## Sr5SnS6 (space group No. 12)
GGA-PBEsol results
calculated E_g: 1.90 eV

## CaPtP(11-20) surface (space group No. 187), 22.1 Å thick layer
r²SCAN results
calculated E_g: 0.00 eV

## La2Pd2Sn (space group P4/mbm), (100) surface, 11.7 Å film
HSE06 results
calculated E_g: 0.00 eV

## HfTaW2Si2(110) surface (space group No. 42), 6.5 Å thick layer
HISS results
calculated E_g: 0.00 eV

## Fr2SnI4(100) surface (space group No. 139), 9.2 Å thick layer
r²SCAN results
calculated E_g: 1.45 eV

## SrCa2NSb (space group No. 123)
HSE06 results
calculated E_g: 0.94 eV

## RuRh4Al5 (space group P4/mmm)
HSE06 results
calculated E_g: 0.00 eV

## ScInCS (space group No. 10)
r²SCAN results
calculated E_g: 0.00 eV

## GaAl2PAs2 (space group No. 71)
optB88-vdW results
calculated E_g: 0.00 eV

## W3Mo3Al2 (space group No. 25)
HSE06 results
calculated E_g: 0.00 eV

## Cu2Al3(11-20) surface (space group No. 164), 8.2 Å thick layer
HSE06 results
calculated E_g: 0.00 eV

## K4Ag3AuZr2S8 (space group C2)
HSE06 results
calculated E_g: 2.63 eV

## WVO4(001) surface (space group No. 113), 11.1 Å thick layer
rMS-RPBEl results
calculated E_g: 0.00 eV

## CsCaSbCl6 (space group P312)
r2SCAN+SOC results
calculated E_g: 3.58 eV

## Ca3RuFe2O9 (space group No. 164)
r²SCAN results
calculated E_g: 0.00 eV

## SrCu2SiS4 (space group I-42m), (100) surface, 12.3 Å film
HSE03 results
calculated E_g: 2.40 eV
experiment: bulk SrCu2SiS4 (trigonal): band gap = 3.04 eV

## CaMgAu2(110) surface (space group No. 123), 12.1 Å thick layer
HSE06 results
calculated E_g: 0.00 eV

## TiRh2, slab model of the (010) surface, thickness ≈ 8 Å, Ni substituted for the outermost Rh
HISS results
calculated E_g: 0.00 eV

## BaCaTe4 (space group P4/nbm), (100) surface, 10.3 Å film
GGA-PBEsol results
calculated E_g: 0.98 eV

## silver gallium ditelluride (space group No. 14)
r2SCAN+rVV10 results
calculated E_g: 0.86 eV
experiment: AgGaTe2 (chalcopyrite, I-42d): band gap = 1.32 eV (300 K)

## double perovskite Sr2YSbO6
HSE06 results
calculated E_g: 5.85 eV

## HfTaSe2Te2 (space group No. 12)
HSE06+D3(BJ) results
calculated E_g: 0.00 eV

## Pt4CuAl3 (space group Fmmm)
HSE06 results
calculated E_g: 0.00 eV

## HfP2O6F2 (space group No. 164)
evGW0@PBEsol results
calculated E_g: 8.48 eV

## TaCu2Al(110) surface (space group No. 123), 4.0 Å thick layer
TM results
calculated E_g: 0.00 eV

## La2Au2Al(100) surface (space group No. 127), 11.8 Å thick layer
HSE06 results
calculated E_g: 0.00 eV

## BeSnSb2(110) surface (space group No. 122), 6.4 Å thick layer
HSE06 results
calculated E_g: 0.00 eV

## Hf2VCN2 (space group P3m1), (11-20) surface, 9.4 Å film
GGA-PBEsol results
calculated E_g: 0.00 eV

## Nb3MoCu2Al6 (space group No. 156)
HSE06 results
calculated E_g: 0.00 eV

## Ni3Sb2As2(010) surface (space group No. 14), 6.4 Å thick layer
GGA-PBEsol results
calculated E_g: 0.00 eV

## BeZnS2(010) surface (space group No. 26), 6.3 Å thick layer
mTASK results
calculated E_g: 4.71 eV

## In2AsSb (space group No. 12)
HSEsol results
calculated E_g: 0.00 eV
experiment: InAs0.50Sb0.50 (alloy, zinc blende, F-43m): band gap = 0.11 eV (film, 5 K, magneto-infrared transmission)